DFT results

| Crystal | Symmetry | Case | Theory | Remark | Result | measured |
|---|---|---|---|---|---|---|
| Mo2SiP | P-6m2, #187 | - | PET-MAD-S 1.6 (machine-learned potential) | - | V/N 15 Å3/atom | - |
| L10 AuCu | P4/mmm, #123 | biaxial ε∥ = +0.5%, (001) plane | r2SCAN | - | in-plane ρ0 × λ (⊥ c) 7.444 10⁻¹⁶ Ω m²; c-axis resistivity scaling figure of merit (ρ0λ) 8.759 10⁻¹⁶ Ω m² | - |
| SnHfO4 | Cmmm, #65 | - | PBE0@PBE | - | calculated smallest valence-to-conduction band gap at the same k-point 4.894 eV | - |
| iron monoantimonide (FeSb) | P6_3/mmc, #194 | - | PBEsol | not the ground state | net magnetization 0.6 μ_B/atom | - |
| TiTa2Ru3 | P4/mmm, #123 | - | MACE-MPA-0 (machine-learned potential) | - | lowest optical phonon frequency at Γ (imaginary shown as negative) 47.88 cm-1 | - |
| hexagonal diamond elemental silicon | - | uniaxially strained by +1% along [11-20] | PBEsol | - | V/N 20 Å3/atom | unstrained Si (Fd-3m): volume = 20.02 Å³/atom (300 K, diffraction) |
| wurtzite MgS | P63mc | - | PBEsol | - | bulk elastic modulus 58 GPa | MgS (Fm-3m): bulk modulus = 78.9 GPa (powder, high-pressure equation of state) |
| hcp elemental silver | - | initial structure: hcp | PBEsol | - | V/N 17 Å3/atom | volume = 17.81 Å³/atom (diffraction) |
| zinc-blende AlP | F-43m | +3.6% shear strain between [110] and [001] | r2SCAN | - | calculated band-gap energy 1.7 eV | unstrained AlP (F-43m): band gap = 2.45 eV (300 K, indirect) |
| AlBPSb | P3m1 | +0.8% uniaxial strain along [0001] | MACE-MPA-0 (machine-learned potential) | - | total energy per atom referenced to zero strain 0.591 meV per atom; uniaxial tensile stress (negative in compression) 1.185 GPa | - |
| MgAl2O4 spinel | Fd-3m | - | PBE+D3(BJ) | - | electron effective mass m* 0.38 m0 | - |
| B2 PdCu | Pm-3m | - | AM05 | doubtful | density of electronic states g(E) within roughly 0.2 eV on either side of the Fermi level 0.594 states/eV per atom | - |
| TiNbC2 | P4/mmm, #123 | superlattice with a 1 + 1 repeat | r2SCAN | - | c-axis resistivity scaling figure of merit (ρ0λ) 9.624 10⁻¹⁶ Ω m² | - |
| InAl2PAs2 | I-4m2, #119 | - | PET-OMat-S (machine-learned potential) | - | GH 35.00 GPa; E_VRH 88.90 GPa; elastic tensor component C11 118.9 GPa; elastic tensor component C12 27.19 GPa; elastic tensor component C13 48.49 GPa; elastic tensor component C33 93.80 GPa | - |
| ZrPtSi | F-43m, #216 | - | PBEsol | without LO-TO splitting | highest optical phonon frequency at Γ 266 cm-1 | - |
| aluminium antimonide (AlSb) | F-43m, #216 | +3% uniaxial deformation along [001], cell otherwise fixed | SCAN | - | calculated band-gap energy 1.3 eV | unstrained AlSb (sphalerite, F-43m): band gap = 1.6 eV (298 K) |